Simulation summary

* geikielite (MgTiO3) (R-3): PET-OMat-S (machine-learned potential) shear modulus (Hill average) 83.30 GPa, Young's modulus (Hill average) 212.8 GPa, elastic constant C11 309.5 GPa, elastic constant C12 130.6 GPa, elastic constant C13 81.74 GPa, elastic constant C33 246.0 GPa
* PbSnS$_{2}$ (R3m), in the unit cell of PbHgS$_{2}$: DFT (LDA) calculated band gap 0.00 eV [measured: unstrained PbSnS2 (Pnma): optical gap 1.05 eV]
* wurtzite indium nitride: DFT-r2SCAN (remark: without LO-TO splitting) top optical phonon 573 cm⁻¹ [measured: InN (F-43m): highest zone-centre phonon 457 cm⁻¹ (film, Raman scattering)]
* AlInN$_{2}$ (Cm), ε$_{biax}$ = +1.5% in the (001) plane, all other strains zero: DFT-r2SCAN (remark: without LO-TO splitting) top optical phonon 692 cm⁻¹
* ZnGeN$_{2}$ (zinc germanium nitride) (P3m1), +2.25% (0001) biaxial strain: DFT-PBEsol volume 11.9 Å³ per atom [measured: unstrained ZnGeN2 (Pna21): volume 11.40 Å³/atom (diffraction)]
* SrHfSb$_{2}$Te$_{2}$ (P4mm): PET-OMat-S (machine-learned potential) (remark: without LO-TO splitting) top optical phonon 138 cm⁻¹
* PbSn4Te5 (I4/mmm), +1% biaxial strain in the (100) plane: PET-MAD-S 1.6 (machine-learned potential) energy relative to the unstrained cell 1.351 meV/atom, mean in-plane stress, positive in tension 0.662 GPa
* Mo$_{2}$S$_{3}$Se (P3m1), -2% uniaxial deformation along [0001]: GLLB-SC hole mass (harmonic mean over directions) 0.714 m_e